Simulation summary

According to r2SCAN, trigonal Al5Pt4Ni (space group P3m1, #156) (lattice parameters set to NiAg4Al5 values) has a calculated band gap E_g of 0.0 eV.

According to HSE06+D3(BJ), 4H-SnS2 (space group P63mc) (at 8 GPa) has a calculated band gap E_g of 1.5 eV. As measured, SnS2 (4-layer polytype, P63mc) at ambient pressure has a band gap of 2.22 eV (optical absorption).